Calculated properties

formula, space group, case, theory, ΔH_f [eV per atom], lab value
AlCo5Fe2, "Pbam, No. 55", -, r2SCAN, -0.14, -
Cu32Ga15NSc16, "Im-3m, No. 229", -, PBEsol, -0.34, -
Os5ZnGe4, P4/mmm, -, r2SCAN, 0.23, -
Au3In6Sr2, "P-62m, No. 189", -, r2SCAN, -0.55, -
Pd7Te3, C2/m, -, r2SCAN, -0.21, -
Cu3Te3Y, "R-3, No. 148", -, r²SCAN+rVV10, -0.60, -
CoTi, "Pm-3m, No. 221", no spin, r²SCAN+rVV10, -0.25, "CoTi (Pm-3m): formation enthalpy = -82.6 kJ/mol (298 K, direct synthesis calorimetry)"
CrRh4Pt4, I4/mmm, -, r2SCAN, -0.16, -
half-Heusler AuMnSn, -, -, r2SCAN, -0.26, -
GeHoNi, "Pnma, No. 62", -, r2SCAN, -0.85, -
As32Be16Ge7PtSn8, "P2, No. 3", -, r2SCAN, -0.22, -
LuPSe, Pnma, -, r2SCAN, -1.52, -
CaV3O8, P21/m, -, r²SCAN+U, -2.58, -
Au2Ga2Sn, "P63/mmc, No. 194", -, r2SCAN, -0.20, -
CdGa4P4S, "R3m, No. 160", -, r2SCAN, -0.56, -
NScTi, "Pnma, No. 62", -, r2SCAN, -1.36, -